Simulation summary

According to evGW0 from r2SCAN, CaMgZnN2 [P3m1] has an E_g^dir (evGW₀) of 2.73 eV. In the lab, CaMgZnN2 (alloy, P-3m1) shows a band gap of 2.45 eV (300 K, band-to-band photoluminescence peak).
At the DFT-r2SCAN level, Li2BaSnS4 [I-42m] shows a density of 3.45 g cm⁻³, an energy relative to competing phases of -38 meV atom⁻¹ and an E_coh of 3.99 eV per atom. In experiments on Li2BaSnS4 (I-42m), the density is 3.52 g/cm³ (tetragonal, calculated from X-ray cell).
According to HSE06+D3, LaBiS3 [Pnma] has a theoretical minimum direct band gap of 1.86 eV.
According to DFT-HSE06, Ba5H2Se3F10 [P1] has a theoretical minimum direct band gap of 2.39 eV.
According to DFT-PBE, Y8Fe2As9 [C2/m] has a theoretical band gap of 0.0 eV.
According to r2SCAN+U, Sr2FeAlO5 [P1] has a density of 4.75 g cm⁻³.
At the r2SCAN+D4 level, copper monobromide [P-43m] shows a theoretical band gap of 1.5 eV. Experimentally, CuBr (F-43m) has a band gap of 3.08 eV (direct).
According to DFT-HSE06, In2SnBr6 [R3] has a theoretical minimum direct band gap of 3.22 eV.
At the DFT-r2SCAN level, Hf3Co4Si4 [Immm] shows a highest magnetic moment on any atom of 0.56 Bohr magnetons, a saturation magnetization of 0.15 T, an absolute spin polarisation at the Fermi level of 1 % and a FM stabilisation energy against the most favourable competing order of 6.8 meV per magnetic atom.
At the r2SCAN+U level, CrV5O6 [R-3m] shows a highest magnetic moment on any atom of 3.01 Bohr magnetons, a saturation magnetization of 0.00 T, an absolute spin polarisation at the Fermi level of 0.0 % and a FM stabilisation energy against the most favourable competing order of -223 meV per magnetic atom.
According to DFT-HSE06, Mg3O(CN2)2 [R3m] has a theoretical minimum direct band gap of 4.11 eV.
According to DFT-r2SCAN, BaOs2Ir4P2 [P4/mmm] has a heat of formation of -0.5 eV per atom.
At the r2SCAN+rVV10 level, Mn2InO4 [Imma] shows a heat of formation of -2.0 eV per atom.
At the DFT-r2SCAN level, Zr5MnGe3 [P-62m] shows a magnetization M of 0.0 Bohr magnetons per atom.
At the DFT-PBE level, CeV2B6 [Immm] (spin-paired calculation) shows a density of 5.81 g cm⁻³, an E_coh of 6.56 eV per atom and a N(E_F) of 0.76 per eV per atom.
At the DFT-HSE06 level, BaBiO2Br [Cmcm] shows a cell volume per atom of 24 Å3/atom.
According to DFT-r2SCAN, Pd2TlSb [P-6m2] has a heat of formation of -0.3 eV per atom.
At the DFT-HSE06 level, RbZn4SbAs2 [P4/mmm] shows a theoretical band gap of 0.4 eV.
At the DFT-HSE06 level, LaCoH6 [R-3m] shows a theoretical band gap of 3.2 eV.
At the vdW-DF-cx level, Pb2TeBr2 [R-3m] shows a theoretical band gap of 1.7 eV.
According to DFT-r2SCAN, potassium ruthenate(VI) [P-62m] has a magnetization M of 0.0 Bohr magnetons per atom.
At the DFT-r2SCAN level, NaIrAl2 [Fm-3m] shows a G of 53 GPa and an elastic modulus (E) of 140 GPa.
According to DFT-PBE, Pt3Cu3Al2 [Pn-3m] has a magnetization M of 0.0 Bohr magnetons per atom.
According to DFT-HSE06, Sr5As3H [P63/mcm] has a theoretical minimum direct band gap of 1.31 eV.
According to DFT-r2SCAN, Fe3GaO6 [Pc] has a cell volume per atom of 10 Å3/atom.
According to DFT-r2SCAN, GdUPt2 [Amm2] has a magnetization M of 0.0 Bohr magnetons per atom.
At the r2SCAN+U level, FeAl(BO3)2 [R-3] shows a magnetization M of 0.0 Bohr magnetons per atom.
At the diffusion Monte Carlo on cohesion (with LDA's fixed nodes, against r2SCAN+rVV10) level, CaMg2Sb2 [P-3m1] shows a ΔE_coh (DMC − DFT) of -0.29 eV per atom.
According to DFT-r2SCAN, Rb2PbO2F2 [Pbam] has a density of 5.63 g cm⁻³, an energy relative to competing phases of 56 meV atom⁻¹ and an E_coh of 3.68 eV per atom.
At the r2SCAN+U level, BaCaCo4O7 [P1] shows a density of 4.94 g cm⁻³ and an energy relative to competing phases of 26 meV atom⁻¹.
According to DFT-r2SCAN, LuFe4P2 [P42/mnm] has a highest magnetic moment on any atom of 2.65 Bohr magnetons, a saturation magnetization of 1.26 T, an absolute spin polarisation at the Fermi level of 59 % and a FM stabilisation energy against the most favourable competing order of 41.8 meV per magnetic atom.
At the DFT-PBE level, Ce2Os3Pt [P63/mmc] (spin-paired calculation) shows a G of 38 GPa and an elastic modulus (E) of 108 GPa.